Simulation summary

| formula | symmetry | case | expt. | functional | volume [Å³/atom] |
|---|---|---|---|---|---|
| Nb$_2$VMo | F-43m, no. 216 | - | - | SCAN | 16.2 |
| rhombohedral GeTe | - | ε_[11-20] = +1%, uniaxial | unstrained GeTe (Fm-3m): volume 26.81 Å³/atom (diffraction) | r2SCAN meta-GGA | 28.0 |
| KCdP | P-6m2 | - | - | r2SCAN meta-GGA | 28.2 |
| AuPd | Pmmn, no. 59 | - | - | PET-OMAD-S (machine-learned potential) | 15.7 |